hybrid DFT (HSE06) gives SrCuBi in P6_3/mmc, No. 194 a formation energy of -0.69 eV/atom. DFT (r2SCAN) predicts that NiY2GeO6 in R-3, No. 148 has a net magnetic moment of 0.20 μB/atom. DFT (PBEsol) gives RhPtAl2 in Pmmm, No. 47 a density of states within about 0.2 eV of the Fermi level of 0.281 states/eV per atom, a mean Fermi velocity of 7.683 10⁵ m/s, a shear modulus (Hill average) of 73.24 GPa, a Young's modulus (Hill average) of 196.6 GPa, a Drude plasma energy (mean over directions) of 6.538 eV and a resistivity times mean free path, ρλ (mean over directions) of 11.01 10⁻¹⁶ Ω m². BLYP+D3 predicts that Ba2SeSI2 in C2 has an energy of mixing from BaSI and BaSeI in the C2/m structure of 7.592 meV/atom. SOGGA predicts that KNaHgF6 in P312 has a volume of 18.0 Å³/atom. SOGGA predicts that ZnO in P42/mnm has a volume of 12.3 Å³/atom. Experimentally, ZnO (P63mc) has a volume of 11.90 Å³/atom (293 K, diffraction). revTPSS gives aluminium nitride (AlN) (uniaxial strain ∥ [0001]: +1%) a volume of 10.6 Å³/atom. In experiments on unstrained AlN (P63mc), the volume is 10.43 Å³/atom (diffraction). DFT-LDA predicts that Hf3Ag in P4/mmm has a formation energy of -0.09 eV/atom. AK13 predicts that MgCu2SnTeSe3 in Cm, No. 8 has a hole mass (harmonic mean over directions) of 0.436 m_e. MACE-MPA-0+D3(BJ) (machine-learned potential) predicts that SrCa2TeO6 in R-3 has a lowest optical phonon at the zone centre (negative if imaginary) of 139.6 cm⁻¹. DFT (r2SCAN) gives Rb2LiIrBr6 in P-3m1, No. 164 a mean electronic relative permittivity of 3.281 and a long-wavelength refractive index (mean over directions) of 1.811. hybrid DFT (HSE06) gives CrGe2 in P6_222, No. 180 a lowest optical phonon at the zone centre (negative if imaginary) of 120.9 cm⁻¹. DFT-LDA predicts that Ti6Al2As in P-62m, No. 189 (remark: doubtful: it includes the strain energy of another functional's geometry) has a formation energy of -0.47 eV/atom. PET-MAD-S 1.6 (machine-learned potential) predicts that ordered In0.75Ga0.25Sb in Pmm2, No. 25 has a formation energy of -0.23 eV/atom. PET-MAD-S 1.6+D3(BJ) (machine-learned potential) gives SrSnF6 in R-3m, No. 166 a volume of 13.6 Å³/atom. MACE-MPA-0 (machine-learned potential) predicts that MgBeGe2Sb4 in I-4 has a shear modulus (Hill average) of 14.79 GPa, a Young's modulus (Hill average) of 40.54 GPa, an elastic constant C11 of 61.68 GPa, an elastic constant C12 of 45.76 GPa, an elastic constant C13 of 46.86 GPa and an elastic constant C33 of 70.66 GPa. PET-MAD-S 1.6 (machine-learned potential) predicts that Fr2KH3 in I4/mmm, No. 139 (remark: without LO-TO splitting) has a highest zone-center phonon frequency of 617 cm-1. hybrid DFT (HSE06) predicts that Ti2AlN in R-3m, No. 166 (remark: doubtful: it includes the strain energy of another functional's geometry) has an energy relative to the P63/mmc structure of 72.93 meV/atom. DFT (r2SCAN) predicts that lithium cyanide (LiCN) in Pmmn, No. 59 has a volume of 11.7 Å³/atom. As measured, LiCN (Pnma) has a volume of 17.69 Å³/atom (diffraction). r²SCAN+D3(BJ) predicts that InGa3Te3S in P3m1 (remark: without LO-TO splitting) has a highest zone-center phonon frequency of 291 cm-1. OFR2 gives YCu2As2 in P-3m1, No. 164 a theoretical band gap of 0.00 eV. DFT (PBEsol) predicts that HfCoGe2 in P4/nmm, No. 129 (under biaxial strain of +1.5% in the (110) plane) (remark: without LO-TO splitting) has a highest zone-center phonon frequency of 307 cm-1. hybrid DFT (HSE06) predicts that CuAg2C3N3S3 in Cm, No. 8 has a theoretical band gap of 3.26 eV. DFT (r2SCAN) gives LuAl2Ga2N5 in R3m, No. 160 a hole mass (harmonic mean over directions) of 0.721 m_e. PET-OMAD-S (machine-learned potential) predicts that MgHfGa2 in P4/mmm, No. 123 has a lowest optical phonon at the zone centre (negative if imaginary) of 120.9 cm⁻¹. DFT (PBEsol) predicts that MgGa2Te3Se in P1 has a bulk modulus of 30 GPa. AM05 predicts that HgSnBiAs in I2_12_12_1, No. 24 has a volume of 32.9 Å³/atom. DFT (PBEsol) gives CsKTe in F-43m, No. 216 a highest zone-centre vibration of the computed cell of 98.58 cm⁻¹. rev-vdW-DF2 gives InAlSSe in Pm a formation energy of -0.71 eV/atom. DFT-LDA gives La2PtCu in Amm2 (-2.4% biaxial strain in the (100) plane) a theoretical band gap of 0.00 eV. PET-OMat-S (machine-learned potential) gives CuAu-ordered Ga0.5Al0.5As (P = 1 GPa) a mean lattice thermal conductivity at 300 K of 35.35 W/(m K), a lattice thermal conductivity across the c axis at 300 K of 36.22 W/(m K), a lattice thermal conductivity along the c axis at 300 K of 33.61 W/(m K) and a mean lattice thermal conductivity at 300 K with a single isotope of each element of 35.88 W/(m K). When Ga0.5Al0.5As (alloy, F-43m) at ambient pressure is measured, the thermal conductivity is 11 W/(m K) (alloy). hybrid DFT (HSE06) predicts that BaSnZr2O6 in Imm2, No. 44 has a theoretical smallest direct gap of 4.069 eV.